Computed values

PBEsol predicts that Sr3V2O8 (#5) (ε_biax = -1.6% in the (001) plane) has an E_strained − E_unstrained of 3.366 meV per atom and a mean in-plane stress σ∥ (positive = tensile) of -2.246 GPa.
RS-DDH gives Cs2AlH4F (#123) a calculated direct band gap of 4.807 eV and an optical transition energy (median) of 11.94 eV.
HSE06+D3 predicts that C6H4F4Br2P2 (#2) (at p = 4.5 GPa) has a calculated band gap Eg of 3.13 eV.
CHGNet 0.3.0+D3(BJ) (machine-learned potential) predicts that hcp Ar has an atomic volume of 40.5 Å³ per atom.
rev-vdW-DF2 predicts that TiSnS2Se2 (Cm) has an enthalpy of formation of -0.81 eV per atom.
r2SCAN+rVV10 gives CaMnO3 (#221) (remark: not the ground state) an enthalpy of formation of -2.64 eV per atom. Experiment gives CaMnO3 (Pnma) a formation enthalpy of -2.566 eV/atom (powder).
HSE06 gives SrSc2S3O (Cmc21) an atomic volume of 19.6 Å³ per atom.
r2SCAN predicts that TiRuFeAl (F-43m) has an atomic volume of 13.2 Å³ per atom.
PBEsol gives Ga6As3P2Sb (#8) (+1% [001] uniaxial strain) an optical transition energy (median) of 2.931 eV, an E_strained − E_unstrained of 0.754 meV per atom and an applied uniaxial stress (σ > 0 for tension) of 1.125 GPa.
HSE06+D3 gives S (#15) (ε_biax = -1.5% in the (100) plane) a maximum distance from S to its first-shell neighbors of 2.055 Å and a perpendicular strain ε⊥ along the (100) normal of 1.155 %.
r2SCAN predicts that Na4In4As3P (#1) has an enthalpy of formation of -0.48 eV per atom.
r2SCAN+D3(BJ) predicts that face-centered cubic Kr (remark: doubtful) has a hole effective mass (harmonic mean over directions) of 2.059 m0.